Computed values

Compound & Space group & Theory & Volume [Å³ per atom] & measured \\
\hline
AuMn$_2$Rb$_3$F$_{12}$ & #25 & r2SCAN+U & 17.2 & - \\
WNi6Al & P4/mmm & r2SCAN meta-GGA & 11.3 & - \\
GaNb$_2$B$_2$ & #127 & r2SCAN meta-GGA & 11.9 & - \\
BiTiHf & #139 & r2SCAN meta-GGA & 21.7 & - \\
BiYCe & #139 & DFT (PBE) & 29.2 & - \\
PbCs$_2$Cl$_4$ & #139 & HSE06 hybrid DFT & 40.4 & - \\
BeSbF$_5$ & #62 & r2SCAN+rVV10 & 15.0 & - \\
CrLi$_4$Cl$_6$F & #216 & r2SCAN+U & 21.2 & - \\
MoTiLaSrO$_6$ & #7 & r2SCAN meta-GGA & 12.5 & - \\
LiSbBr$_6$ & #148 & HSEsol & 28.4 & - \\
Li7Mn7Ni6Ge7 & R3 & r2SCAN meta-GGA & 12.6 & - \\
KCuMo2O8 & C2/m & r2SCAN meta-GGA & 16.8 & - \\
Y$_9$Rb$_2$Se$_9$ & #139 & r2SCAN meta-GGA & 28.7 & - \\
tetragonal BiLaOS$_2$ & - & r2SCANh & 23.0 & - \\
BiCdO2Br & Cmcm & r2SCANh & 19.3 & - \\
Be$_2$CaN$_2$ & #127 & HSE06 hybrid DFT & 10.8 & Be2CaN2 (I4/mcm): volume 10.64 Å³/atom (diffraction) \\